DFT results

compound; symmetry; system; theory; remark; result; measured
Sc3AsTe3; Pm-3m; -; r2SCAN+rVV10; -; "shear modulus 42 GPa; Young's modulus 104 GPa"; -
MgBi2; C2/m; -; r2SCAN+rVV10, with independent particles; -; "film's extinction coefficient k at 193 nm 2.09; film's refractive index n at 193 nm 0.66; thickness for an optical density of 3 at 193 nm 55 nm"; -
orthorhombic V2Mn3O8; Cmce, #64; -; HSE06; -; calculated band gap 3.04 eV; -
monoclinic TiNaKO3; C2/c, #15; -; HSE06; without LO-TO splitting; highest zone-center phonon 820 cm⁻¹; -
orthorhombic PdBa2Ge3; Fmmm, #69; -; r2SCAN; -; "density 6.10 g/cm³; energy above competing phases -10 meV/atom; cohesive energy 4.04 eV/atom; states at Fermi level 0.54 per eV per atom"; -
tetragonal Ga2Sc4O; I4/mmm, #139; -; PBEsol; -; formation energy -1.28 eV per atom; -
VB2O4; P21/c; temperature: 300; r2SCAN+U; -; "share of the heat-carrying phonons' scattering that is by four-phonon collisions at 300 K by the Boltzmann equation in r2SCAN+U 5.2 %; free path beyond which half of the heat is carried at 300 K by the Boltzmann equation in r2SCAN+U 40.0 nm"; -
Ti3ON; C2/m; -; r2SCAN; -; bulk modulus 209 GPa; -
cubic ordered Mg0.75Zn0.25Se; P-43m, #215; -; r2SCAN+rVV10; -; "density 3.75 g/cm³; energy above competing phases 31 meV/atom; cohesive energy 3.52 eV/atom"; -
β-V2Cu2O7; -; -; r2SCAN; -; "largest atomic moment 0.66 μB; magnetisation 0.00 T; lead of parallel spins over the best other order -17 meV per magnetic atom"; V2Cu2O7 (Fdd2): ordered moment = 0.93 μB (for Cu, neutron diffraction)
orthorhombic HfSe5; Cmcm, #63; -; r2SCAN; -; formation energy -0.75 eV per atom; -
monoclinic SnSi2S6; C2/c, #15; -; perturbation theory (r2SCAN); -; electronic permittivity, as AMSET was given it 5.5; -